Computed values

Compound; Space group; Method; Remark; Result; measured
Na2CdSnSe4; Pc; r2SCAN+rVV10; -; heat of formation -0.86 eV/atom; -
Sr2ZnO2I2; I4/mmm; r2SCAN+rVV10; -; "shear modulus 23 GPa; elastic modulus 58 GPa"; -
CrOF2; Cc; r2SCAN+U+rVV10; -; heat of formation -2.44 eV/atom; -
CsKSnTe3; Cmcm; DFT (PBE); -; cell volume per atom 48.5 A^3/atom; -
TiVO4; Pca21; r2SCAN meta-GGA; the magnetic order is undecided; "maximum on-site magnetic moment 0.87 μ_B; saturation magnetisation μ_0M_s 0.22 T; magnitude of the spin polarisation of the Fermi-level density of states 100 %; min(E_non-FM) − EFM 0.0 meV per magnetic atom"; -
Li2CdPb; R-3m; r2SCAN meta-GGA; -; cell volume per atom 19.9 A^3/atom; Li2CdPb (F-43m): volume = 19.97 Å³/atom (diffraction)
MgMn4O8; Cm; r2SCAN+U; -; net spin moment 1.08 Bohr magnetons per atom; -
HoVO4 (holmium vanadate); I41/amd; r2SCAN meta-GGA; 4f moments left out; net spin moment 0.00 Bohr magnetons per atom; -